Simulation summary

| Crystal | Space group | Case | Theory | Result | measured |
|---|---|---|---|---|---|
| ilmenite sodium bismuthate | - | at the r2SCAN geometry | an optimally tuned hybrid with spin-orbit coupling | calculated E_gap 3.17 eV | band gap = 2.6 eV |
| iron pyrite (FeS2) | - | - | MS2 | volume 13.3 Å³ per atom | volume = 13.24 Å³/atom (diffraction) |
| BiO12P3Pb3 | Cc | at the r2SCAN geometry | DD-RSH-CAM with spin-orbit coupling | calculated Eg (direct) 5.60 eV | - |
| molybdite (molybdenum trioxide) | - | after r2SCAN+rVV10 structural relaxation | G0W0 from HSE06 | calculated Eg (direct) 5.01 eV | MoO3 (orthorhombic alpha-MoO3, Pnma): smallest direct gap = 3.2 eV (nanostructure, diffuse reflectance spectroscopy) |